Simulation summary

With DFT-r2SCAN, we obtain for TiAu4 in C2/m, no. 12 a density of states within about 0.4 eV of the Fermi energy of 0.681 states/eV per atom.

Calculations on a neutral Nb antisite on the Ta site in TaNbRu4Co2 in P4/mmm, no. 123 (32-atom host supercell) with DFT-r2SCAN yield a density of states within about 0.4 eV of the Fermi energy of 1.005 states/eV per atom.

Calculations on GaAlNSb in Cc, no. 9 with DFT-HSE06 yield a volume of 18 Å^3/atom.

Calculations on Br incorporated on the O sublattice in α-cristobalite GeO2 (1/16 substitution) with DFT (LDA) yield a theoretical largest energy gap near the Fermi level of 1.978 eV and a theoretical HOMO-LUMO gap of 0.336 eV. When undoped GeO2 (rutile, P42/mnm) is measured, the band gap is 4.68 eV (10 K, optical absorption).

Calculations on Fe3PtNi2(110) in P4/mmm, no. 123 (7.3-Å-thick slab) with DFT-r2SCAN (remark: doubtful) yield a spin polarisation in the vicinity of the Fermi level of -65.47 %.

With DFT-r2SCAN, we obtain for a neutral Ta-site vacancy in TaWCN in P-6m2, no. 187 (32-atom host supercell) a density of states within about 0.4 eV of the Fermi energy of 0.208 states/eV per atom.

With HISS, we obtain for MgPdF4(010) in Cmmm, no. 65 (10.0-Å-thick slab) a theoretical Eg of 0.0 eV.

Calculations on a neutral P-site vacancy (site 1 of 6) in In2GaAl3P6 in P3m1, no. 156 (36-atom host supercell) with MGGAC yield a maximum spin magnetic moment on a single atom of 0.148 μB.